We ran rev-vdW-DF2 on Ag3Cu3Ga2 [P-6m2] (remark: doubtful: it includes the strain energy of another functional's geometry) and found that its E_form is 0.02 eV atom⁻¹. We ran vdW-DF2 on MgLa2TiO6 [P21/c] (at 12 GPa) and found that its effective mass of electrons is 2.00 m_0. When MoP4Ta2W [P3m1] is calculated with DFT-r2SCAN, the V/N is 15.1 Å^3/atom. When O6V3Y [R3] is calculated with r2SCAN+D3(BJ), the density of states at the Fermi level is 0.578 states/eV per atom, the electron spin polarization in an energy window around E_F is 100 % and the largest atomic spin magnetic moment is 1.620 μB. We ran r2SCAN+D3(BJ) on AsO4P [Pnma] (-1% biaxial strain parallel to (100)) and found that its lattice parameter a is 8.376 angstrom, its lattice parameter b is 4.984 angstrom, its c is 7.045 angstrom, its D_calc is 3.837 g cm⁻³, its mean NN distance is 1.574 angstrom and its minimum first-shell distance around P is 1.479 angstrom. In the lab, AsO4P (Pnma) shows a = 8.431, b = 5.023, c = 7.204 Å (diffraction, on the paper's own axes). We ran DFT-r2SCAN on NbTiO4 [Cmmm] and found that its near-Fermi-level density of states (DOS, window half-width ≈ 0.2 eV) is 0.560 states/eV per atom. We ran DFT-PBE on HgZn3Se2Te2 [P3m1] (+3% biaxial strain in the (0001) plane, other dimensions held) and found that its mean NN distance is 2.639 angstrom, its minimum first-shell distance around Te is 2.702 angstrom and its d_max from Te to its first coordination shell is 2.837 angstrom. We ran DFT-PBEsol on IrCu2Al3 [Fmm2] and found that its D_calc is 8.016 g cm⁻³, its mean NN distance is 2.463 angstrom, its lattice parameter a is 4.672 angstrom, its lattice parameter b is 9.304 angstrom, its c is 7.630 angstrom and its mean bond length between the Ir site and its 13 nearest neighbours is 2.770 angstrom. When Al3InN4 [I4/mmm] (+1.2% uniaxial strain along [001]) is calculated with SevenNet-l3i5 (machine-learned potential), the energy relative to the unstrained structure is 1.019 meV atom⁻¹ and the uniaxial stress (+ tensile, − compressive) is 2.743 GPa. When lanthanum arsenide [P63/mmc] (atoms initially in the NiAs-type arrangement) is calculated with PBE+D3, the E_form is -1.38 eV atom⁻¹. As measured, LaAs (NaCl structure, Fm-3m) has a formation enthalpy of -73 kcal/mol, or -1.58 eV/atom. We ran DFT-PBE on Pb2SnSe3 [Immm] and found that its V/N is 29.2 Å^3/atom. When boron subphosphide [R-3m] is calculated with DFT-PBE, the E_form is -0.30 eV atom⁻¹. Experimentally, it has a formation enthalpy of -129.7 kJ/mol (298 K, from white phosphorus; uncertainty up to 25 kcal/mol; assumed Debye temperature used, vapour equilibrium). We ran r2SCAN+D3(BJ) on Bi3SbTe6 [R-3m] (remark: doubtful: it includes the strain energy of another functional's geometry) and found that its E_form is -0.23 eV atom⁻¹. When BiLi2NbSe6 [P4/m] is calculated with DFT-PBEsol, the near-Fermi-level density of states (DOS, window half-width ≈ 0.2 eV) is 0.329 states/eV per atom. We ran DFT-PBEsol on TiTaNbSi3 [I4mm] and found that its E_form is -0.29 eV atom⁻¹. We ran DFT-PBE on GeN8Si5 [Pm] (remark: without LO-TO splitting) and found that its highest Γ-point phonon frequency is 1017 cm⁻¹. We ran DFT-r2SCAN on Cl2KRb [P4/mmm] (uniaxial strain ε = +0.5% along [100]) and found that its lowest Γ-point phonon frequency excluding acoustic modes (imaginary reported as negative) is 46.61 cm⁻¹, its ε_∞ (isotropic average) is 2.240 and its n_avg (long-wavelength limit, mean over directions) is 1.497. When NbO4V [Cmmm] (+2% biaxial strain parallel to (100)) is calculated with LAK, the total magnetic moment per atom is 0.33 Bohr magnetons per atom. We ran r2SCAN+D3(BJ) on BeBrCl [Ima2] (uniaxial strain ε = +2% along [001]) and found that its V/N is 24.4 Å^3/atom. We ran DFT-PBEsol on CaSb2Zn2 [P-3m1] (+3% biaxial strain parallel to (0001)) and found that its near-Fermi-level density of states (DOS, window half-width ≈ 0.2 eV) is 0.092 states/eV per atom. We ran PBEsol+D3(BJ) on CdIn2Se4 [I-42m] (+2.4% biaxial strain in the (001) plane) and found that its V/N is 26.9 Å^3/atom. We ran DFT-PBEsol on BaHgO2 [R-3m] (remark: doubtful) and found that its V/N is 23.3 Å^3/atom. When BaHgO2 (P6322) is measured, the volume is 20.59 Å³/atom (diffraction). We ran DFT-HSE06 on O4VW [Cmmm] (FM ordering) and found that its total magnetic moment per atom is 0.36 Bohr magnetons per atom. We ran r2SCAN+D3(BJ) on bismuth tellurochloride [P63mc] (under uniaxial strain of +1.5% in the [0001] direction, other dimensions fixed) and found that its calculated direct gap E_g,dir is 1.625 eV. Experimentally, unstrained BiTeCl (polar hexagonal layered, P63mc) has a band gap of 0.7 eV (optical spectroscopy). When alpha-GeTe [R3m] (-0.5% biaxial strain in the (11-20) plane) is calculated with DFT-PBEsol (remark: without LO-TO splitting), the highest Γ-point phonon frequency is 121 cm⁻¹. When unstrained GeTe (rhombohedral ferroelectric, R3m) is measured, the highest zone-centre phonon is 127 cm⁻¹ (Raman scattering). We ran DFT (LDA) on rock-salt indium nitride [Fm-3m] (starting from the Cmcm structure) and found that its ΔE relative to the ZB phase is 129.8 meV atom⁻¹. When Sr2FeTaO6 [P4/mmm] is calculated with DFT-PBEsol, the V/N is 12.3 Å^3/atom. In experiments on Sr2FeTaO6 (P21/c), the volume is 12.57 Å³/atom (diffraction). When MgO2Zn [Cm] is calculated with DFT-PBEsol, the effective mass of electrons is 0.26 m_0. When B2CoCr [Amm2] is calculated with PET-OMat-S (machine-learned potential), the lowest Γ-point phonon frequency excluding acoustic modes (imaginary reported as negative) is 238.4 cm⁻¹. When otavite (CdCO3) [R-3c] (+1.5% biaxial strain in the (10-10) plane) is calculated with DFT-PBE, the V/N is 12.3 Å^3/atom. Experiment gives unstrained CdCO3 (R-3c) a volume of 11.39 Å³/atom (diffraction). When a sheet of S2Se2SnZr (ε = +2% along the shortest lattice translation, zero transverse strain) is calculated with DFT-PBE, the energy relative to the unstrained structure is 3.188 meV atom⁻¹ and the uniaxial stress as force per unit width (positive for tension) is 1.201 N/m. When Ge2SSe3Sn2 [Pm] (uniaxial strain ε = +2.4% along [100]) is calculated with rev-vdW-DF2, the V/N is 25.2 Å^3/atom.